Computed values

AlGa2N3 in No. 156, P3m1-type order, 33% pairs of dissimilar atoms by GGA-PBEsol → atomic volume 11 Å³ per atom
TaN in No. 186 by GGA-PBEsol → atomic volume 13 Å³ per atom; vs observed: TaN (P6/mmm): volume 11.31 Å³/atom (diffraction)
Pb2SnZrO6 in P4/mmm by SevenNet-l3i5 (machine-learned potential) → atomic volume 14 Å³ per atom
pyrargyrite Ag3SbS3 in R3c, -0.8% biaxial strain in the (0001) plane by GGA-PBEsol → atomic volume 21 Å³ per atom; vs observed: unstrained Ag3SbS3 (R3c): volume 21.91 Å³/atom (diffraction)
Ga2BeP2S in No. 187 by r²SCAN → atomic volume 19 Å³ per atom
Ni3PtSi4 in No. 6, +0.5% (001) biaxial strain by PET-MAD-S 1.6 (machine-learned potential) → atomic volume 13 Å³ per atom
InGa3P4 in R3m by GGA-PBE → atomic volume 22 Å³ per atom
SnTi2Pb3O9 in No. 8, +0.75% (001) biaxial strain by MACE-MPA-0 (machine-learned potential) → atomic volume 15 Å³ per atom
TiTa2NbC4 in Cmmm, +0.8% biaxial strain in the (001) plane by DFT-LDA → atomic volume 11 Å³ per atom
In3PAsSb in No. 8 by PBE+D3(BJ) → atomic volume 29 Å³ per atom
Al2LuLaO6 in No. 123 by SevenNet-0 (machine-learned potential) → atomic volume 10 Å³ per atom
In2GaSc3N6 in Cm by PET-MAD-S 1.6 (machine-learned potential) → atomic volume 14 Å³ per atom
ordered Ga0.5Al0.5P in No. 8, uniaxial strain ∥ [010]: -1.5% by GGA-PBE → atomic volume 21 Å³ per atom
ordered W0.25Mo0.75S2 in No. 187 by GFN1-xTB (tight binding) (remark: doubtful: it relaxed to a cell whose proportions differ from the given one's by over 8%) → atomic volume 18 Å³ per atom
Sn3SiO8 in R-3, +1.6% biaxial strain in the (0001) plane by GGA-PBEsol → atomic volume 10 Å³ per atom
ZrCSi in No. 43, pressurized to 1.5 GPa by GGA-PBE → atomic volume 14 Å³ per atom
ordered Bi2Se0.5Te2.5 in No. 8 by rVV10 → atomic volume 35 Å³ per atom
ordered W0.5Mo0.5Te2 in No. 156 by rev-vdW-DF2 → atomic volume 25 Å³ per atom
Fe3Co2Ni2 in Cm, +3% biaxial strain in the (010) plane by MACE-MPA-0 (machine-learned potential) → atomic volume 12 Å³ per atom
SnK2GeCl6 in No. 6 by GGA-PBEsol → atomic volume 29 Å³ per atom
rock-salt LuS by GGA-PBEsol → atomic volume 19 Å³ per atom; vs observed: volume 19.21 Å³/atom (diffraction)
ordered Ga0.8Al0.2P in No. 160 by DFT-LDA → atomic volume 20 Å³ per atom
Mg3Sb2P4 in No. 215, +2.4% (001) biaxial strain by r²SCAN → atomic volume 26 Å³ per atom
VSe2 in No. 205 by PBE+D3(BJ) → atomic volume 19 Å³ per atom